When orthorhombic Ba₃LaAs₂ in Immm is calculated with r2SCAN, the volume is 35.6 Å³/atom.
We ran PET-OMat-S (machine-learned potential) on orthorhombic TaGeSi in Fdd2 and found that its volume is 15.6 Å³/atom.
We ran PET-MAD-S 1.6 (machine-learned potential) on orthorhombic CdHg₄SSe₄ in Imm2 and found that its volume is 28.9 Å³/atom.
We ran PBE on monoclinic Li₃SbNi₂O₆ in C2/c (+1.5% (100) biaxial strain) and found that its volume is 10.1 Å³/atom. Experiment gives unstrained Li3SbNi2O6 (C2/m) a volume of 9.40 Å³/atom (298 K, diffraction).
We ran MACE-MPA-0 (machine-learned potential) on tetragonal HgBi₂O₆ in P4₂/mnm and found that its volume is 15.0 Å³/atom.
When Mg14CdSb in P-6m2 is calculated with SevenNet-l3i5 (machine-learned potential), the volume is 22.8 Å³/atom.
We ran MACE-MPA-0+D3(BJ) (machine-learned potential) on trigonal Na₂Li₂Se₃S in P3m1 and found that its volume is 20.9 Å³/atom.
When FeCd13 in C2/m (+1.5% uniaxial strain along [010]) is calculated with PBEsol, the volume is 20.0 Å³/atom.